Computed values

In the lab, unstrained Rb2GeS3 (C2/m) shows a volume of 30.40 Å³/atom (296 K, diffraction). Rb₂GeS₃ (space group #12) (+1.5% biaxial strain in the (001) plane) was studied in GGA-PBEsol, where its average volume per atom equals 30.7 Å3/atom. As measured, unstrained InSb (F-43m) has a volume of 34.12 Å³/atom (diffraction). indium(III) antimonide (-2% uniaxial strain along [001]) was studied in PET-OMat-S (machine-learned potential), where its average volume per atom equals 36.3 Å3/atom.